Computed values

TiPtSe<sub>2</sub>Te<sub>2</sub> [Cm, #8] by HSE06 hybrid DFT → computed E<sub>gap</sub> 0.00 eV
K2Pb2Ge2O7 [P-3], (10-10) surface, 10.0 Å film by HISS → computed E<sub>gap</sub> 4.02 eV
InGa<sub>2</sub>AsSb<sub>2</sub> [Cm, #8] by GAM → computed E<sub>gap</sub> 0.00 eV
MgPd6Zn5 [Cmmm] by r2SCAN meta-GGA → computed E<sub>gap</sub> 0.00 eV
ordered ZnTe<sub>0.25</sub>Se<sub>0.75</sub> [R-3m, #166] by PBEsol+D3 → computed E<sub>gap</sub> 1.03 eV
Ta5Mo [P-3m1], (10-10) surface, 8.0 Å film by HSE06 hybrid DFT → computed E<sub>gap</sub> 0.00 eV
CsVCl6 [F-43m], (110) surface, 10.6 Å film by HSE06 hybrid DFT → computed E<sub>gap</sub> 2.04 eV
Y<sub>5</sub>GeTe<sub>4</sub> [I4/m, #87], (001) facet, 6.0 Å film by HSE06 hybrid DFT → computed E<sub>gap</sub> 0.00 eV
TiSn<sub>2</sub>Pt<sub>2</sub>Se<sub>10</sub> [C2/m, #12], 2D sheet, 2 layers by r2SCAN+D3(BJ)-ATM → computed E<sub>gap</sub> 0.39 eV
MgCd<sub>2</sub>Zn<sub>3</sub>S<sub>6</sub> [P31m, #157], (10-10) facet, 17.6 Å film by MGGAC → computed E<sub>gap</sub> 3.17 eV
silver chloride (AgCl) [P4<sub>2</sub>/mnm, #136], (110) facet, 22.5 Å film by HISS (remark: doubtful: the cells may differ in a second way, such as a distortion that only some of them made, so their differences needn't come from the stated change) → computed E<sub>gap</sub> 3.14 eV; vs lab value: bulk AgCl (Fm-3m): band gap 3.25 eV
La3Pd2Si2N3 [I4/mmm] by vdW-DF3-opt2 → computed E<sub>gap</sub> 0.00 eV